Formula & Symmetry & Case & Theory & Remark & Calculated lowest direct bandgap [eV] & experiment \\
\hline
ordered Ga0.75Al0.25N & P-43m & - & GW (G0W0 from PBE) & - & 3.862 & Ga0.75Al0.25N (alloy, P63mc): band gap 3.95 eV (film, 106 nm, 300 K, spectroscopic ellipsometry) \\
ZrSnS2Se2 & - & 2D sheet & HSE06 & doubtful: the step to a band edge, which was taken from another method's bands, may not hold here & 0.872 & - \\
HfSSe & P2/m & - & B3LYP & - & 1.982 & - \\
ScInO3 & R3c & +2.4% biaxial strain in the (0001) plane & PBEsol0 & - & 4.880 & - \\
Sc5In2N7 & I4/mmm & - & RPBE & - & 0.261 & - \\
ferroelectric orthorhombic zirconium oxide & - & - & PBEsol & - & 3.956 & ZrO2 (monoclinic, P21/c): smallest direct gap 5.3 eV (electron energy loss spectroscopy) \\
Pb2GaSbO6 & P4/mmm & - & r²SCAN & - & 1.287 & - \\
CuAlI3Br & Cm & - & HSE03 & - & 1.759 & - \\
Nb2O5 (niobia) & Cmmm & -2.4% uniaxial strain along [100] & HSE06@PBE & - & 4.132 & unstrained Nb2O5 (orthorhombic, Pbam): band gap 3.5 eV \\
K2ClBr & R-3m & - & PBEsol+D3(BJ) & - & 4.692 & - \\
Sc2O3 & C2/m & -3.6% uniaxial strain along [001] & r²SCAN & - & 4.393 & unstrained Sc2O3 (Ia-3): band gap 5.7 eV \\
HfZrTi2O8 & I-4 & - & GLLB-SC & - & 5.640 & - \\
Ca2NH (dicalcium nitride hydride) & P-3m1 & - & PBEsol & - & 1.766 & - \\
In6Te2Se3S & Cm & - & PBE+D3 & - & 0.455 & - \\
In8Te4Se3S & - & sheet, +3% biaxial strain in its plane & GLLB-SC & - & 2.062 & - \\
ordered W0.5Mo0.5O3 & P21/m & - & PBE0@PBE & - & 4.162 & - \\
Ta2O5 (tantalum(V) oxide) & Cmmm & +3% biaxial strain in the (001) plane & RPBE & - & 2.798 & unstrained Ta2O5 (Amm2): band gap 4.0 eV (powder, diffuse reflectance) \\
B3NPAs & P3m1 & - & HSEsol & - & 1.109 & - \\
Ge3Hf3N8 & C2 & - & HSE06@PBE & - & 2.940 & - \\
CdZnTe2 & P3m1 & - & HSE06@PBE & - & 1.332 & - \\
4H-ZnS & P63mc & - & r²SCANh & - & 3.527 & band gap 3.85 eV (4H) \\
monoclinic hafnium dioxide & P21/c & - & SCAN & - & 4.573 & smallest direct gap 5.61 eV (monoclinic, powder, 300 K, diffuse reflectance) \\
AlBAs2 & Pmm2 & - & HSE06@PBE & - & 0.976 & - \\
InBN2 & P3m1 & - & GW (G0W0 from PBE) & - & 1.622 & - \\
GeSnCl4 & C2/m & - & HSE06 & - & 3.479 & - \\
BaAlGeH & P3m1 & - & GW (G0W0 from PBE) & - & 1.465 & - \\
Sn3MgO4 & Amm2 & - & optB88-vdW & - & 2.092 & - \\
K2NiAs2 & Cmcm & +2.4% biaxial strain in the (100) plane & HSEsol & - & 1.622 & - \\
WS2 (tungsten disulphide) & - & 2D sheet, +0.5% biaxial strain in its plane & GLLB-SC & - & 2.504 & - \\
ordered WSe1.75Te0.25 & P3m1 & +1.5% biaxial strain in the (0001) plane & PBE0@PBE & - & 2.233 & - \\
cubic LaAlO3 & Pm-3m & +3% uniaxial strain along [111], other dimensions held & r²SCAN & - & 4.019 & unstrained LaAlO3 (perovskite, R-3c): band gap 5.6 eV \\
Al2TaNbO8 & Cm & - & PBE & - & 3.841 & - \\